How well do first-principles methods describe cubic KY3F10?

### Volume
| source | value | notes |
|---|---|---|
| r2SCAN | 13.72 Å³/atom | calculated |
| r²SCAN0 | 13.56 Å³/atom | calculated |
| lab | 13.74 Å³/atom | 293 K, diffraction |
| lab | 13.77 Å³/atom | 293 K, diffraction |

### Density
| source | value | notes |
|---|---|---|
| r2SCAN | 4.29 g/cm³ | calculated |
| r²SCAN0 | 4.34 g/cm³ | calculated |
| lab | 4.28 g/cm³ | cubic, 300 K |

### Lattice thermal conductivity at 300 K
| source | value | notes |
|---|---|---|
| r2SCAN | 2.9 W/(m K) | calculated |
| lab | 3 W/(m K) | thermal conductivity, cubic, 300 K |